Simulation summary

optB88-vdW gives a sheet of Mo2STe3 in Pmc21 (2 layers) (remark: doubtful) a valence band maximum below the vacuum level of 4.4 eV.
HSE06 predicts that the (110) surface of KNaH2 in P4/mmm (15.4 Å film) has a valence band maximum below the vacuum level of 4.3 eV.
LDA gives the (11-20) surface of rhombohedral Al4C3 in R-3m (6.7 Å film) a valence band maximum below the vacuum level of 4.9 eV.
vdW-DF-C09 gives a (11-20) slab of 2H-AlN (4.7 Å slab) a valence band maximum below the vacuum level of 5.5 eV. As measured, AlN (P63mc) has an ionisation energy of 9.5 eV (air-exposed epitaxial film, unchanged after sputter and anneal, synchrotron ARUPS).
PBE predicts that a (100) slab of ZrOSe in P4/nmm, tetragonal (5.5 Å slab) has a valence band maximum below the vacuum level of 4.8 eV.
optB88-vdW gives a (10-10) slab of wurtzite ZnO (11.4 Å slab) a valence band maximum below the vacuum level of 5.8 eV. In the lab, it shows an ionisation energy of 7.82 eV ((10-10) face).
r2SCAN+rVV10 predicts that a two-dimensional (2D) nanosheet of H2NiO2 in P-3m1, trigonal (1L) has a valence band maximum below the vacuum level of 2.8 eV.
PBE gives the (010) surface of Mg2ZnSi3N6 in Cm (9.2 Å film) a valence band maximum below the vacuum level of 4.8 eV.
r2SCAN+rVV10 predicts that a sheet of Sn2BiNbO6 in R3 (1 layer) has a valence band maximum below the vacuum level of 5.8 eV.
PBEsol gives a (001) slab of Sc2InN3 (scandium indium nitride) in Immm, orthorhombic (19.2 Å slab) a valence band maximum below the vacuum level of 3.7 eV.
LDA gives a sheet of GeBiSbTe4 in P21/m (1 layer) a valence band maximum below the vacuum level of 5.2 eV.
PBE predicts that a (010) slab of ordered Zr0.5Ti0.5O2 in P2/c, monoclinic (11.0 Å slab) has a valence band maximum below the vacuum level of 5.6 eV.
PBEsol gives a (001) slab of CsGaS2-mC16 (5.5 Å slab) a valence band maximum below the vacuum level of 4.7 eV.
PBE+D3 predicts that a (010) slab of Hg2Zn3SeTe4 in Imm2, orthorhombic (6.5 Å slab) has a valence band maximum below the vacuum level of 4.8 eV.
HSE06@PBE predicts that a (11-20) slab of ordered Ga0.5Al0.5P in P3m1, trigonal (5.8 Å slab) has a valence band maximum below the vacuum level of 6.2 eV.
LDA predicts that a (001) slab of MgGeO3 in C2/m, monoclinic (18.7 Å slab) has a valence band maximum below the vacuum level of 6.6 eV.
PBE+D3 predicts that a (10-10) slab of ordered Sn0.5Ge0.5 in P6_3mc, hexagonal (hydrogen-terminated film, 3.7 Å thick) has a valence band maximum below the vacuum level of 4.6 eV.
r2SCAN+D3(BJ) gives a two-dimensional (2D) nanosheet of W3S3TeSe2 in Cm, monoclinic (1L) (remark: doubtful) a valence band maximum below the vacuum level of 6.0 eV.
PBEsol predicts that the (010) surface of Cs2HfS3 in P21/m (3.9 Å film) has a valence band maximum below the vacuum level of 4.6 eV.
PBE predicts that a (10-10) slab of wurtzite ZnSe in P6_3mc, hexagonal (10.5 Å slab) has a valence band maximum below the vacuum level of 5.7 eV. When ZnSe (phase not stated) is measured, the ionisation energy is 6.82 eV (photothreshold).
PBEsol gives a (010) slab of Ge5SSe2Te2 in Cm, monoclinic (8.0 Å slab) a valence band maximum below the vacuum level of 4.8 eV.
PBEsol gives the (11-20) surface of MgZnTe2 in P3m1 (8.8 Å film) a valence band maximum below the vacuum level of 5.6 eV.
PBE+D3 gives a two-dimensional (2D) nanosheet of ordered InSe0.5S0.5 in R3m, rhombohedral (2-layer) (remark: doubtful) a valence band maximum below the vacuum level of 6.0 eV.
rSCAN predicts that a (100) slab of ferroelectric orthorhombic ZrO2 (10.5 Å slab) (remark: doubtful: a label or description may not fit the structure that was computed) has a valence band maximum below the vacuum level of 7.7 eV.